DFT results

At the r2SCANh level, CaCrO4 [I41/amd] shows a calculated band gap of 3.23 eV.

At the HSE06@PBE level, CaCAs₂ [R3̄m] shows a calculated band gap of 1.11 eV.

At the PBE0@PBE level, SrGaGeH [P3m1] shows a calculated band gap of 1.59 eV.

According to HSEsol, RbLaO2 [R-3m] has a calculated band gap of 4.75 eV.

According to PBE+rVV10L, zinc-blende BP [F4̄3m] has a calculated band gap of 1.20 eV. In experiments on BP (F-43m), the band gap is 2.0 eV (300 K).

At the r2SCAN level, cristobalite-type BAsO₄ shows a calculated band gap of 5.36 eV.

At the rSCAN level, half-Heusler ScNiBi [F4̄3m] shows a calculated band gap of 0.24 eV.

According to PBEsol, zinc-blende ZnSe [F-43m] (+2% biaxial strain in the (001) plane, other dimensions held) has a calculated band gap of 1.04 eV. Experiment gives ZnSe (F-43m) a band gap of 2.7 eV (p-type).

At the PBEsol level, B2AsSb [R3m] shows a calculated band gap of 0.59 eV.

According to LDA, low cristobalite (SiO₂) has a calculated band gap of 5.58 eV. As measured, SiO2 (phase not stated) has a band gap of 9.0 eV (indirect).

At the HSE06@PBE level, HfSiC₂ [R3m] shows a calculated band gap of 2.09 eV.

At the GW (G0W0@PBE) level, half-Heusler ScPtSb [F4̄3m] shows a calculated band gap of 0.82 eV.

At the LDA level, NaN3 [R-3m] (at 7.5 GPa) shows a calculated band gap of 3.39 eV.

According to GW (G0W0@PBE), RbO₃Br [R3m] has a calculated band gap of 6.36 eV.

According to PBEsol+D3(BJ), rock-salt NaBr [Fm3̄m] (external pressure of 1 GPa) has a calculated band gap of 4.36 eV. Experiment gives NaBr (NaCl structure, Fm-3m) at ambient pressure a band gap of 7.5 eV.

According to HSE06@PBE, AlBAs₂ [P4̄m2] (-0.5% uniaxial deformation along [100]) has a calculated band gap of 1.25 eV.

At the PBE+D3(BJ) level, Ga₃N₂P [Imm2] shows a calculated band gap of 0.15 eV.

According to HSE06@PBE, MgGeN2 [R-3m] (+1.6% uniaxial strain along [0001]) has a calculated band gap of 3.49 eV. When MgGeN2 (Pna21) is measured, the band gap is 4.28 eV (film, optical transmittance).

At the HSE06+D3(BJ) level, rock-salt CaO [Fm-3m] shows a calculated band gap of 5.32 eV. In experiments on it, the band gap is 7.09 eV (rock-salt).

According to PBEsol, 4H-ZnS [P63mc] (started as P63mc) has a calculated band gap of 2.12 eV. Measurements on it find a band gap of 3.85 eV (4H).

At the PBEsol level, AuInSn [P4/nmm] shows a calculated band gap of 0.00 eV.

At the PBEsol level, TiCu₂Al [Fm3̄m] (external pressure of 8 GPa) shows a calculated band gap of 0.00 eV.

According to RPBE, YScAlN₃ [P3m1] (biaxial ε_∥ = -1%, (0001) plane) has a calculated band gap of 0.33 eV.

At the PBE level, minrecordite CaZnC₂O₆ shows a calculated band gap of 3.96 eV.

According to HSE06, C [R3̄m] (external pressure of 2 GPa) has a calculated band gap of 0.00 eV. Measurements on C (diamond, Fd-3m) at ambient pressure find a band gap of 5.5 eV (bulk).

According to PBE, gamma-TiAl [P4/mmm] (external pressure of 4 GPa) has a calculated band gap of 0.00 eV. Measurements on TiAl (phase not stated) at ambient pressure find a band gap of 0 eV (metallic, no gap).

According to GW (G0W0@LDA), brucite (MgH₂O₂) (biaxial ε_∥ = +2%, (0001) plane) has a calculated band gap of 7.40 eV.

At the PBEsol level, Sr2TeS [P4/mmm] shows a calculated band gap of 1.75 eV.

At the PBEsol0 level, rhombohedral GeTe shows a calculated band gap of 1.33 eV. In the lab, it shows an optical gap of 0.8 eV (crystalline, approximate absorption edge, probably Burstein-shifted above the true gap).

According to WC, B1 ZrC has a calculated band gap of 0.00 eV.

According to PBE, TaWMoIr [F4̄3m] has a calculated band gap of 0.00 eV.

According to HSE06@PBE, K₂SrC₂O₆ [R3̄m] (fixed K₂CaC₂O₆ cell) has a calculated band gap of 6.12 eV.